| formula | symmetry | case | method | remark | result | lab value |
|---|---|---|---|---|---|---|
| InAuNCl | R3m | - | PBE+D3(BJ) | - | computed band gap 0.00 eV | - |
| ZnTe | F$\bar{4}$3m | - | revPBE+D3(BJ) | - | volume 27.5 Å³ per atom | volume 28.22 Å³/atom (diffraction) |
| PtCoFeTi | P4mm | - | WC | - | density of states within about 0.2 eV of the Fermi level 0.916 states/eV per atom; mean Fermi velocity 2.105 10⁵ m/s; spin polarisation near the Fermi level -67.49 %; largest spin moment on one atom 2.157 μB | - |
| GeSi3O8 | C2 | - | RPBE | doubtful: it includes the strain energy of another functional's geometry | formation energy -2.36 eV per atom | - |
| BePdF6 | R-3 | -3.6% biaxial strain in the (0001) plane | HSE06@PBE | - | computed smallest direct gap 3.744 eV | - |
| ThCr2Si2-type Co$_2$BaAs$_2$ | I4/mmm | - | DFT (PBEsol) | - | net magnetic moment 0.19 μB per atom | - |
| Ge$_2$As$_2$Te$_5$ | P3m1 | - | DFT (PBEsol) | doubtful: it includes the strain energy of another functional's geometry | energy relative to the P-3m1 order with 29% unlike pairs 11.97 meV/atom | - |
| antifluorite PbMg$_2$ | - | under 4 GPa | DFT (r2SCAN) | - | computed band gap 0.21 eV | - |
| ordered PtNiGe$_{0.5}$Si$_{1.5}$ | Pm | (001) in-plane biaxial strain of -0.8% | PET-OMat-S (machine-learned potential) | - | volume 14.0 Å³ per atom | - |
| BiAgCl$_4$ | - | isolated sheet | RPBE+D3 | - | computed band gap 2.03 eV | - |
| WMoO6 | Cmcm | Cmcm order with 67% unlike pairs | revPBE | doubtful: it includes the strain energy of another functional's geometry | energy relative to the Pmm2 order 2.295 meV/atom | - |
| Zr$_2$PbSrO$_6$ | Pmm2 | - | DFT (PBE) | doubtful | mean electron effective mass 1.26 electron masses | - |
| ordered Sn$_{0.5}$Ge$_{0.5}$O | Cm | - | DFT (LDA) | - | mean electron effective mass 0.44 electron masses | - |
| BScN$_2$ | P$\bar{4}$m2 | - | DFT (PBEsol) | - | computed smallest direct gap 0.533 eV | - |
| Ga2Al2P3As | Amm2 | +3.6% shear strain between [001] and [010] | HSE06@PBE | - | computed band gap 1.89 eV | - |
| Sn2Si4CGe5 | P1 | - | DFT (PBE) | doubtful: it relaxed to a cell whose proportions differ from the given one's by over 8% | volume 22.0 Å³ per atom | - |
| MoCr$_2$O$_9$ | P4/mmm | - | DFT (PBE) | - | density of states within about 0.4 eV of the Fermi level 0.474 states/eV per atom | - |
| ScAsO$_4$ | I$\bar{4}$ | - | revPBE+D3(BJ)-ATM | - | elastic constant C33 25.27 GPa; elastic constant C44 3.49 GPa; Poisson's ratio (Hill average) 0.258; longitudinal speed of sound in a polycrystal 2.687 km/s; transverse speed of sound in a polycrystal 1.535 km/s; elastic Debye temperature 185.9 K | - |
| CuPt-ordered Ga$_{0.5}$Al$_{0.5}$As | - | - | AM05 | - | shear modulus (Hill average) 41.93 GPa; Young's modulus (Hill average) 104.8 GPa; Poisson's ratio (Hill average) 0.249; Vickers hardness (empirical estimate) 6.332 GPa; longitudinal speed of sound in a polycrystal 5.333 km/s | - |
| SnSSe | - | isolated sheet | hybrid DFT (HSE06) | - | electron affinity 5.09 eV | - |
| NbVHfN$_3$ | Imm2 | under 16 GPa | DFT (PBE) | - | density of states within about 0.2 eV of the Fermi level 0.470 states/eV per atom | - |
| SnGa$_2$CdO$_6$ | P$\bar{6}$m2 | using the CdIn$_2$SnO$_6$ cell parameters | DFT (LDA) | - | density of states within about 0.2 eV of the Fermi level 0.097 states/eV per atom | - |
| ScFe5 | P6/mmm | - | DFT (PBE) | - | lattice constant a 4.831 Å; lattice constant c 3.945 Å; density 6.751 g/cm³; mean distance to the nearest neighbour 2.478 Å; shortest distance from Fe to its first shell of neighbours 2.415 Å; longest distance from Fe to its first shell of neighbours 2.416 Å | - |
| AlB2As3 | P3m1 | - | vdW-DF-cx | - | computed band gap 0.00 eV | - |
| NbPt2Ta3 | Pmc21 | - | DFT (r2SCAN) | doubtful: it includes the strain energy of another functional's geometry | formation energy -0.36 eV per atom | - |
| VTiGeSi$_3$ | C2 | uniaxial strain ∥ [001]: +1.6% | PET-MAD-S 1.6 (machine-learned potential) | - | volume 13.7 Å³ per atom | - |
| Al$_2$CoCu | Fm$\bar{3}$m | - | SevenNet-0 (machine-learned potential) | - | bulk modulus 149 GPa | - |
| Sn$_2$CdSe$_2$Te | C2 | - | SCAN | - | density of states within about 0.4 eV of the Fermi level 0.117 states/eV per atom | - |
| TiTaSi2 | P-6m2 | - | PET-OMAD-S (machine-learned potential) | without LO-TO splitting | highest zone-center phonon frequency 430 cm⁻¹ | - |
| In$_4$BSb$_5$ | Cm | - | DFT (LDA) | doubtful | density of states within about 0.2 eV of the Fermi level 0.056 states/eV per atom | - |
| Ga$_3$P$_2$As | Imm2 | - | PET-MAD-S 1.6 (machine-learned potential) | - | shear modulus (Hill average) 45.87 GPa; Young's modulus (Hill average) 113.5 GPa; Poisson's ratio (Hill average) 0.237; Vickers hardness (empirical estimate) 6.926 GPa; longitudinal speed of sound in a polycrystal 5.407 km/s; transverse speed of sound in a polycrystal 3.175 km/s | - |
| ordered Ga$_{0.5}$Al$_{0.5}$N | P3m1 | (10$\bar{1}$0) in-plane biaxial strain of +1.5% | DFT (LDA) | - | volume 10.9 Å³ per atom | - |